Calculated properties

crystal	symmetry	case	theory	remark	result	experimental value
orthorhombic La3Rh2Pt intermetallic	Cmcm, No. 63	-	DFT (r2SCAN)	-	net spin moment 0.0 Bohr magnetons per atom	-
tetragonal YCo intermetallic	I41/amd, No. 141	double counting: fixed, kelvin: 600	r²SCAN+DMFT at 600 K with a fixed double counting, paramagnetic	-	Eg (DMFT, paramagnetic) 0.0 eV	-
Ni3Mo8N12	C2/m	-	DFT (r2SCAN)	the magnetic order is undecided	maximum local moment m_max 1.39 μ_B; saturation magnetization 0.10 T; abs(P(EF)) 77 %; E(lowest non-FM order) − E(FM) -88 meV per magnetic atom	-
trigonal scandium nitride (Sc7N)	P-3m1, No. 164	-	DFT (r2SCAN)	-	energy relative to the most stable decomposition products 12 meV atom⁻¹; DOS at the Fermi level 0.67 per eV per atom	-
Mg3TiO5	C2	-	DFT (r2SCAN)	-	net spin moment 0.0 Bohr magnetons per atom	-
orthorhombic yttrium molybdenum nitride (YMo4N5)	Pmma, No. 51	-	r²SCAN+rVV10	-	V/N 12 Å³ per atom	-
triclinic strontium manganese platinum telluride (SrMn2PtTe6)	P1, No. 1	-	DFT (r2SCAN)	-	computed energy band gap 0.0 eV	-
triclinic scandium zirconium sulfide (Sc8Zr3S13)	P-1, No. 2	-	r²SCAN+rVV10	-	V/N 19 Å³ per atom	-
triclinic molybdenum oxide (MoO)	P-1, No. 2	-	DFT (r2SCAN)	-	V/N 12 Å³ per atom	-
tetragonal Mn2CuGa intermetallic	P4/mmm, No. 123	-	DFT (r2SCAN)	-	density ρ 7.33 g/cm^3; energy relative to the most stable decomposition products 79 meV atom⁻¹; E_coh 3.40 eV per atom; DOS at the Fermi level 0.61 per eV per atom	-
monoclinic Cu2MgSiTe4	C2/m, No. 12	-	r²SCAN+rVV10	-	net spin moment 0.0 Bohr magnetons per atom	-
Au4PCl	P-1	-	r²SCAN+rVV10	-	formation energy per atom -0.2 eV per atom	-
monoclinic Cs3MgInSn3 intermetallic	P21/m, No. 11	-	DFT (r2SCAN)	-	formation energy per atom -0.3 eV per atom	-
orthorhombic bismuth platinum aluminum selenide (BiPtAlSe4)	Pnma, No. 62	-	r²SCAN+rVV10	-	V/N 26 Å³ per atom	-
trigonal indium iridium oxide (InIrO)	P-3, No. 147	-	DFT (r2SCAN)	-	density ρ 12.19 g/cm^3; energy relative to the most stable decomposition products 108 meV atom⁻¹; E_coh 5.09 eV per atom; DOS at the Fermi level 0.35 per eV per atom	-
tetragonal lanthanum hafnium cobalt silicide (LaHfCoSi)	P4/nmm, No. 129	-	DFT (r2SCAN)	-	formation energy per atom -0.3 eV per atom	-
monoclinic iron scandium titanium oxide (FeScTiO5)	P21/c, No. 14	-	r²SCAN+U	-	maximum local moment m_max 3.91 μ_B; saturation magnetization 0.00 T; E(lowest non-FM order) − E(FM) -119.2 meV per magnetic atom	-
monoclinic Fe(CH6N3)2(SO4)2F	C2/c, No. 15	-	r²SCAN+rVV10	-	net spin moment 0.0 Bohr magnetons per atom	-
tetragonal Ba4FeMnO12Ta2	P42/mmc, No. 131	-	DFT (r2SCAN)	-	maximum local moment m_max 3.85 μ_B; saturation magnetization 0.00 T; E(lowest non-FM order) − E(FM) -51.6 meV per magnetic atom	-
monoclinic sodium iron iridium oxide (Na2FeIrO6)	P21/c, No. 14	-	the RPA on the volume (on r²SCAN's orbitals)	-	RPA equilibrium volume 10.96 Å³ per atom	-
cubic YPtAuZn intermetallic	F-43m, No. 216	-	r²SCAN+rVV10	-	density ρ 12.33 g/cm^3; energy relative to the most stable decomposition products 155 meV atom⁻¹; E_coh 4.73 eV per atom; DOS at the Fermi level 0.43 per eV per atom	-
orthorhombic W2NiCu intermetallic	Pbcm, No. 57	-	DFT (r2SCAN)	-	formation energy per atom 0.0 eV per atom	-
rock-salt TaC	Fm-3m	-	the RPA on the bulk modulus (on r²SCAN's orbitals)	-	RPA bulk modulus 342 GPa	bulk modulus 330 GPa (298 K, isothermal)
tetragonal barium titanium oxide (Ba2TiO4)	I4/mmm, No. 139	-	DD-RSH-CAM with spin-orbit coupling	-	computed DD-RSH-CAM minimum direct gap minus fundamental gap 0.11 eV	-
monoclinic Nb5Fe3 intermetallic	C2/m, No. 12	-	DFT (r2SCAN)	-	V/N 16 Å³ per atom	-
monoclinic GaGeN3Zn	Cc, No. 9	-	DFT (r2SCAN)	-	formation energy per atom -0.4 eV per atom	-
hexagonal thorium manganese iron boride (Th3Mn3Fe8B4)	P6/mmm, No. 191	-	DFT (r2SCAN)	-	density ρ 9.33 g/cm^3; energy relative to the most stable decomposition products 35 meV atom⁻¹; E_coh 5.13 eV per atom; DOS at the Fermi level 0.47 per eV per atom	-
CaSnN2	I-42d	-	r²SCAN+rVV10	-	structural energy difference, α-NaFeO2-type minus given structure -75 meV atom⁻¹	-
cubic iron vanadium germanide (Fe2VGe)	Fm-3m, No. 225	-	DFT (r2SCAN)	-	net spin moment 0.0 Bohr magnetons per atom	-
orthorhombic strontium cobalt molybdenum nitride (SrCoMoN3)	Pna21, No. 33	-	DFT (r2SCAN)	-	net spin moment 0.3 Bohr magnetons per atom	-
stibnite S3Sb2	-	-	r²SCAN+rVV10	-	bulk elastic modulus 29 GPa	bulk modulus 26.9 GPa (pressure-volume equation of state)
cubic O2Si	Pn-3m, No. 224	-	DFT (r2SCAN)	-	shear modulus G 147 GPa; Young modulus 380 GPa	O2Si (amorphous): Young's modulus 70 GPa (bulk); O2Si (amorphous, fused silica): shear modulus 31.2 GPa (listed as c44 of the isotropic solid)